| Formula | Symmetry | Case | observed | Functional | Calculated bandgap energy [eV] |
|---|---|---|---|---|---|
| In$_{2}$S$_{6}$Zn$_{3}$ | P3m1 | [1-100] axis strained by +2.25%, remaining dimensions unchanged | In2S6Zn3 (P3m1): optical gap = 2.74 eV (extrapolated as for an indirect gap, at room temperature, by diffuse reflectance, on a powder) | hybrid DFT (HSE06) | 0.75 |